Computed values

compound  symmetry  case  measured  functional  remark  result
CuMnO2  C2/m  +1.8% shear strain between [001] and [010]  -  PBE  not the ground state  magnetic moment 1.00 Bohr magnetons per atom
Pt3SSe5  P3m1, no. 156  -  -  rev-vdW-DF2  -  DOS within ~0.2 eV of EF 0.214 states/eV per atom
ordered InAs0.75P0.25  P-43m, no. 215  uniaxial strain ε = +2.25% along [001]  -  PBE0  -  calculated Eg 0.00 eV
FePd  P63/mmc  -  -  PBEsol  -  lowest zone-center optical phonon frequency (negative if imaginary) 72.59 cm^-1
InGa2P3 (indium gallium phosphide)  Cmc21, no. 36  uniaxial strain ε = -1% along [100]  -  PBE  -  longest Ga–neighbour distance in the first coordination sphere 2.414 Å; avg. transverse strain εT 0.213 %
ordered NaCl0.8Br0.2  I4/mmm, no. 139  -  -  PBEsol  -  V/N 22.8 Å³/atom
Mg3Zn4O7  R3m  R3m order with 29% unlike pairs  -  rigid-ion Morse (force field)  -  arithmetic mean of the Voigt and Reuss shear moduli 34.29 GPa; aggregate Young's modulus Y (VRH) 94.98 GPa; elastic stiffness coefficient c11 206.2 GPa; elastic stiffness coefficient c12 112.0 GPa; elastic stiffness coefficient c13 94.77 GPa; elastic stiffness coefficient c33 223.1 GPa
indium oxyfluoride (InOF)  Fddd, no. 70  -  -  PBE  -  me* 0.22 m₀
ordered ZnSe0.5Te0.5  R3m, no. 160  -  -  PBEsol  -  formation energy -0.51 eV per atom
cobalt monosilicide (CoSi)  P63/mmc, no. 194  -  CoSi (P213): bulk modulus = 207 GPa  GFN1-xTB (tight binding)  -  bulk modulus B 183 GPa
NbWTi2O8 (niobium tungsten titanium oxide)  Pm, no. 6  -  -  r2SCAN  doubtful: it includes the strain energy of another functional's geometry  formation energy -2.81 eV per atom
W3MoS8  Imm2  -1% biaxial strain in the (010) plane  -  PBE+D3(BJ)  doubtful  me* 0.51 m₀
TiNbN2  C2/m  -  -  MACE-MPA-0 (machine-learned potential)  -  V/N 10.2 Å³/atom
lanthanum lutetium oxide (LaLuO3)  P3m1, no. 156  -  -  MACE-MPA-0 (machine-learned potential)  without LO-TO splitting  maximum zone-center phonon frequency (no LO-TO splitting) 504 cm^-1
L12 TaIr3  Pm-3m, no. 221  -  volume = 14.70 Å³/atom (diffraction)  r2SCAN  -  V/N 14.9 Å³/atom
RbSrFe4As4 (rubidium strontium iron arsenide)  C2/m, no. 12  -  -  PBEsol  -  formation energy -0.41 eV per atom